WC predicts that V3Hf2Ta3C8 (Pm) (+3% biaxial strain in the (100) plane) has a theoretical band gap of 0.00 eV.
HSE06@PBE gives 8H-SiC (P6_3mc, no. 186) a theoretical band gap of 2.72 eV. As measured, it has a band gap of 2.86 eV (8H, indirect, exciton gap).
DFT-PBE gives GeSi15 (Amm2) (-2.4% biaxial strain in the (010) plane) (remark: doubtful: so small a gap may close between the k-points) a theoretical band gap of 0.05 eV.
DFT (LDA) gives CuReS2Se2 (P3m1, no. 156) a theoretical band gap of 0.00 eV.
GW (G0W0@PBEsol) gives anatase TiO2 (I4_1/amd, no. 141) (-1% uniaxial strain along [110]) a theoretical band gap of 3.74 eV. In experiments on unstrained TiO2 (anatase, I41/amd), the band gap is 3.25 eV.
GW (G0W0@PBE) predicts that Cu2InAlO4 (P2/m) has a theoretical band gap of 2.08 eV.
RPBE predicts that Ag2CuAl (P3m1, no. 156) (on the lattice of Ag2CuSn) has a theoretical band gap of 0.00 eV.
PBE+D3(BJ) predicts that InTe (P6_3/mmc, no. 194) has a theoretical band gap of 0.26 eV. Experiment gives InTe (P63/mmc) a band gap of 1.8 eV (film, 2 layers, scanning tunnelling spectroscopy).
DFT-PBE gives ZnBi2O6 (P42/mnm) (+1% biaxial strain in the (001) plane) a theoretical band gap of 0.00 eV. When unstrained ZnBi2O6 (P42/mnm) is measured, the optical gap is 1.7 eV (diffuse reflectance).
DFT-PBE predicts that Pb2HfTaO6 (P4/mmm, no. 123) has a theoretical band gap of 0.00 eV.
DFT-r2SCAN gives pyrochlore Y2Hf2O7 (Fd-3m, no. 227) a theoretical band gap of 3.93 eV.
PBE0@PBE predicts that Cd5HgS6 (Cm, no. 8) has a theoretical band gap of 2.42 eV.
HSE06@PBE predicts that tetragonal HfO2 (-1% uniaxial strain along [001]) has a theoretical band gap of 6.37 eV. When unstrained HfO2 (phase not stated) is measured, the band gap is 5.6 eV.
DFT-PBE gives Ti4MoN5 (R-3m, no. 166) (-1% biaxial strain in the (0001) plane) a theoretical band gap of 0.00 eV.
DFT-r2SCAN predicts that InNa3Se2 (Pmmm, no. 47) has a theoretical band gap of 0.00 eV.
DFT-PBEsol gives GaAlO3 (Cm, no. 8) (+1% biaxial strain in the (100) plane) a theoretical band gap of 3.05 eV. Experimentally, GaAlO3 (alloy, R-3c) has a band gap of 6.45 eV (film, XPS energy-loss onset).
LAK predicts that Ta3Al5 (Pmmm, no. 47) (-2% biaxial strain in the (001) plane) has a theoretical band gap of 0.00 eV.
DFT (LDA) gives Al3Ga2N3As2 (Cm, no. 8) a theoretical band gap of 0.00 eV.
RPBE predicts that diamond-cubic Sn (at 6 GPa) has a theoretical band gap of 0.00 eV. In the lab, Sn (Fd-3m) at ambient pressure shows a band gap of 0 eV (at an unstated temperature).
r2SCANh gives tetragonal PbTiO3 (P4mm, no. 99) a theoretical band gap of 2.77 eV.
HSE03 gives a sheet of Sb2Te3 a theoretical band gap of 1.04 eV.
PBE0@PBE predicts that InGaS2 (P-6m2, no. 187) (+4.5% biaxial strain in the (0001) plane) has a theoretical band gap of 1.61 eV.
GW (G0W0@PBE) gives AuScCl4 (C2/m, no. 12) a theoretical band gap of 3.10 eV.
RPBE predicts that Pb2ZrTiO6 (Pmm2, no. 25) (started as Pmm2) has a theoretical band gap of 2.34 eV.